{"formula": "trigonal Co8NbTiW2", "sg": "P3m1, No. 156", "case": "(11-20) biaxial strain, ε∥ = +2.25%, ε⊥ = 0", "xc": "DFT-PBEsol", "net magnetization [μ_B/atom]": 0.24}
{"formula": "cubic AgCrF6Rb2", "sg": "Fm-3m, No. 225", "xc": "WC", "net magnetization [μ_B/atom]": 0.30}
{"formula": "IrCo2Al", "sg": "Immm", "xc": "DFT (LDA)", "net magnetization [μ_B/atom]": 0.79}
{"formula": "tetragonal FeMnNb2", "sg": "P4/mmm, No. 123", "case": "cell parameters taken from V2MnFe", "xc": "vdW-DF-C09", "net magnetization [μ_B/atom]": 0.11}
{"formula": "Na2CoSnO4", "sg": "C2/m", "case": "-2% biaxial strain in the (001) plane", "xc": "DFT-r2SCAN", "net magnetization [μ_B/atom]": 0.38}
{"formula": "B2 CoFe", "sg": "Pm-3m, No. 221", "case": "uniaxial [110] strain of -1%", "xc": "DFT-PBE", "net magnetization [μ_B/atom]": 2.25, "expt.": "unstrained CoFe (CsCl type (B2), Pm-3m): saturation moment per atom = 2.35 μB (atomically ordered)"}
{"formula": "rhombohedral BiMn4O14Y3", "sg": "R-3m, No. 166", "xc": "DFT-r2SCAN", "net magnetization [μ_B/atom]": 0.55}
{"formula": "hexagonal CrN2O2Y2", "sg": "P-6m2, No. 187", "case": "pressure: 3 GPa", "xc": "DFT-PBEsol", "net magnetization [μ_B/atom]": 0.21}
{"formula": "rhombohedral ordered MnZr0.5Ti0.5O3", "sg": "R3, No. 146", "xc": "DFT (LDA)", "remark": "not the ground state", "net magnetization [μ_B/atom]": 1.00}
{"formula": "orthorhombic O9Ru2SnSr3", "sg": "Cmmm, No. 65", "case": "-0.75% (001) biaxial strain", "xc": "DFT-PBEsol", "net magnetization [μ_B/atom]": 0.27}
{"formula": "HfS4V", "case": "free-standing 2D crystal, in-plane εxx = εyy = +4%", "xc": "RPBE", "net magnetization [μ_B/atom]": 0.17}
{"formula": "hexagonal ordered W0.5Mo0.5Co3", "sg": "P-6m2, No. 187", "case": "pressure: 5 GPa", "xc": "DFT-PBE", "net magnetization [μ_B/atom]": 0.22}
{"formula": "triclinic B4Li6MnO10", "sg": "P-1, No. 2", "xc": "PBE+U", "net magnetization [μ_B/atom]": 0.24}
{"formula": "hexagonal F9K2Mn3Rb", "sg": "P63/mmc, No. 194", "xc": "DFT-r2SCAN", "net magnetization [μ_B/atom]": 0.00}
{"formula": "orthorhombic ordered Na0.5Li0.5CrF4", "sg": "Immm, No. 71", "case": "+1.6% (100) biaxial strain", "xc": "revPBE", "net magnetization [μ_B/atom]": 0.50}
{"formula": "ScTi2V", "sg": "Pmm2", "case": "on the lattice of ScHf2V", "xc": "DFT-PBEsol", "net magnetization [μ_B/atom]": 0.28}
{"formula": "Zr9V3ReSi", "sg": "P63/mmc", "xc": "DFT-PBE", "net magnetization [μ_B/atom]": 0.00}
{"formula": "kagome FeSn", "sg": "P6/mmm, No. 191", "xc": "DFT-PBE", "remark": "not the ground state", "net magnetization [μ_B/atom]": 0.93}
{"formula": "monoclinic FePd3", "sg": "C2/m, No. 12", "case": "cell parameters taken from Ni3Fe", "xc": "DFT-PBEsol", "net magnetization [μ_B/atom]": 0.79, "expt.": "unstrained FePd3 (Pm-3m): saturation moment per atom = 1.09 μB (experimental moment per formula unit)"}
{"formula": "trigonal ordered MoVS2.5Se1.5", "sg": "P3m1, No. 156", "case": "uniaxial [1-100] strain of +0.8%", "xc": "PBE+D3(BJ)", "net magnetization [μ_B/atom]": 0.14}
{"formula": "orthorhombic AlGa2Mn2", "sg": "Cmmm, No. 65", "xc": "DFT-r2SCAN", "net magnetization [μ_B/atom]": 1.27}
{"formula": "rhombohedral FePd", "sg": "R-3m, No. 166", "xc": "DFT-PBEsol", "net magnetization [μ_B/atom]": 1.60, "expt.": "FePd (disordered fcc, Fm-3m): saturation moment per atom = 1.5 μB (298 K, atomically disordered)"}
{"formula": "rhombohedral CuMn3O4", "sg": "R-3m, No. 166", "xc": "PW91", "net magnetization [μ_B/atom]": 1.66}
{"formula": "cubic NdO6PbTaZn", "sg": "F-43m, No. 216", "case": "pressure: 15 GPa", "xc": "DFT-PBE", "net magnetization [μ_B/atom]": 0.30}
{"formula": "corundum O3V2", "case": "+1.5% (0001) biaxial strain", "xc": "DFT-PBEsol", "net magnetization [μ_B/atom]": 0.44}
{"formula": "orthorhombic LiNiO4Sb", "sg": "Imma, No. 74", "xc": "PBE+U", "net magnetization [μ_B/atom]": 0.00}
{"formula": "CoNiO4", "case": "sheet", "xc": "DFT-HSE06", "net magnetization [μ_B/atom]": 0.17}
{"formula": "rhombohedral AlBi2FeO6", "sg": "R3, No. 146", "case": "(0001) biaxial strain, ε∥ = +3%, ε⊥ = 0", "xc": "DFT-PBEsol", "remark": "not the ground state", "net magnetization [μ_B/atom]": 0.50}
{"formula": "magnetite (Fe3O4)", "sg": "Fd-3m", "xc": "DFT-r2SCAN", "net magnetization [μ_B/atom]": 0.57, "expt.": "saturation moment per atom = 0.57 μB (inverse spinel, 0 K, rounded value)"}
{"formula": "NdBi2O4Br", "sg": "P4/mmm", "xc": "HSE06+D3(BJ)", "net magnetization [μ_B/atom]": 0.37}
{"formula": "tetragonal ordered ScVGe0.5Si0.5", "sg": "P4mm, No. 99", "case": "uniaxial [100] strain of +1%", "xc": "DFT-PBEsol", "net magnetization [μ_B/atom]": 0.12}
{"formula": "tetragonal ordered Sr0.5Ca0.5RuO3", "sg": "P4/mmm, No. 123", "xc": "DFT-PBE", "remark": "doubtful", "net magnetization [μ_B/atom]": 0.35}